Computed values

Formula & Space group & Case & measured & Theory & Remark & Total magnetic moment per atom [Bohr magnetons per atom] \\
\hline
NiCo$_2$Fe$_3$ & P4/mmm, #123 & - & - & PBEsol & - & 2.06 \\
Cr$_2$CN & P-3m1, #164 & - & - & PBEsol & - & 0.10 \\
(110) rock salt EuO surface & - & 5.3-Å-thick slab & - & r2SCAN & - & 3.50 \\
Co$_3$VN & Pm-3m, #221 & - & - & WC & - & 0.89 \\
(001) CrMoSi$_2$ surface & P2$_1$, #4 & 4.7-Å-thick slab & - & PBEsol & doubtful & 0.08 \\
MoSnV$_2$O$_8$ & Immm, #71 & - & - & PBEsol & - & 0.33 \\
(010) Mn$_2$PAs surface & Pmc2$_1$, #26 & 11.8-Å-thick slab & - & PBEsol & - & 0.90 \\
(101) Bi$_2$Fe$_2$Rb surface & I4/mmm, #139 & 3.5-Å-thick slab & - & PBEsol & - & 1.00 \\
VSe$_2$ & P-3m1, #164 & 2D sheet, N = 2 layers & - & r2SCAN & not the ground state & 0.33 \\
PdCo & - & (11-20)-oriented slab, ~8 Å thick, outermost Pd replaced by Fe & - & PBEsol & - & 1.50 \\
(110) VHfO$_4$ surface & I4$_1$md, #109 & 4.7-Å-thick slab & - & r2SCAN & - & 0.17 \\
(110) MnMgK$_2$F$_6$ surface & C2/m, #12 & 12.4-Å-thick slab & - & PBE & - & 0.50 \\
Heusler SnCo$_2$V & - & - & saturation moment per atom = 0.3 μB (L2_1) & LDA & - & 0.61 \\
(010) NiPdCoFe$_3$ surface & Amm2, #38 & 7.3-Å-thick slab & - & PBEsol & - & 1.82 \\
RhCo & R-3m & - & - & PBEsol & - & 1.04 \\
RuTiO$_4$ & Cmmm, #65 & - & - & HSE06 & - & 0.33 \\
FeNi & R-3m, #166 & - & Fe0.5Ni0.5 (alloy, Fm-3m): saturation moment per atom = 1.69 μB (experimental value quoted from Swartzendruber et al.) & LDA & - & 1.52 \\
marcasite-type CoTe$_2$ & - & - & - & PBEsol & - & 0.08 \\
(100) NiMgF$_4$ surface & Cmmm, #65 & 13.2-Å-thick slab & - & PBE & - & 0.33 \\
Fe$_2$PCl & P4mm, #99 & - & - & PBE & - & 1.08 \\
(110) Fe$_3$Si surface & Fm-3m, #225 & 3.9-Å-thick slab & - & PBEsol & - & 1.62 \\
MnFePtNi9 & Amm2 & - & - & LDA & - & 0.91 \\
B20 MnSi & - & - & saturation moment per atom = 0.2 μB (magnetization measurement) & BLYP & - & 0.44 \\
CdCl2-type CoCl$_2$ & - & 2D sheet, 1-layer-thick film & - & PBEsol0 & - & 1.00 \\
VHfSe$_2$Te$_2$ & Pm, #6 & 2D sheet, 1-layer-thick film & - & PBE+D3(BJ) & - & 0.24 \\
NiFeBeSi & - & (110)-oriented slab, ~8 Å thick, outermost Be replaced by Zn & - & PBE & doubtful & 0.13 \\
(001) PdCoFe$_2$ surface & Cmcm, #63 & 8.1-Å-thick slab & - & PBEsol & - & 1.98 \\
MoFe2B4 & Immm & - & - & PBEsol & - & 0.20 \\
4H-MnSrO$_3$ & P6$_3$/mmc, #194 & - & - & WC & not the ground state & 0.60 \\
FeCuI$_4$ & P2/m, #10 & 2D sheet, 1-layer-thick film & - & rev-vdW-DF2 & - & 0.76 \\
(100) CuNiCo surface & Imm2, #44 & 6.1-Å-thick slab & - & PBEsol & - & 0.81 \\
(001) Ni$_4$Co surface & C2/m, #12 & 15.7-Å-thick slab & - & WC & - & 0.87 \\